Crystal	Space group	System	Method	Calculated E_gap [eV]	experimental value
Fe4Mn3Ni	Pmmm	-	PBEsol	0.00	-
InBi3Se6	R-3m	R-3m ordering, 17% unlike pairs	optPBE-vdW	0.55	Bi1.5In0.5Se3 (alloy, R-3m): band gap = 0.6 eV (film, optical)
Tl5Cu	P4/mmm	lattice fixed to that of CuIn5	HSE06	0.00	-
Pb2AgCa	P4/nmm	-	SOGGA	0.00	-
Ni3CoZr2Ge3	Amm2	(001) biaxial strain, ε = +1%	r2SCAN+SOC	0.00	-
TiNbC	P-3m1	P-3m1 order with 12% unlike pairs	SOGGA11	0.00	-
Y2TiAg6	P6/mmm	-	PBEsol+DMFT	0.00	-
BiAgS	P1	at a pressure of 2 GPa	BEEF-vdW	0.00	-
Mo2TiZrSi2	Pmn21	lattice fixed to that of HfZrMo2Si2	r2SCAN+SOC	0.00	-
AcKCl4	P4/mmm	-	HSE06	5.88	-
CdAuKS2	P2/c	lattice fixed to that of KAuCdSe2	HSE06	2.90	-
ZrGeO4	P4/nbm	(001) biaxial strain, ε = -1%	evGW0@r2SCAN	5.79	-
Rh2Al2WNb	Imm2	lattice fixed to that of NbWRu2Rh2	HSEsol	0.00	-
BiCo2O6	P-31m	-	HSE06	0.00	-
Ti3Si5C8	P3m1	-	rev-vdW-DF2	0.00	-
TaTi2S2Se4	Cm	-1.5% biaxial strain in the (001) plane, other dimensions held	HSE06+D3(BJ)	0.00	-